Simulation summary

orthorhombic Ga2AlN3 (#31)
functional: HSE06 hybrid DFT
calculated smallest direct band-gap energy Eg,dir: 3.59 eV
mass density: 5.22 g/cm3
energy relative to the most stable decomposition products: 18 meV atom⁻¹
measured: Ga2AlN3 (alloy, P63mc): band gap 4.09 eV (film, photoluminescence peak)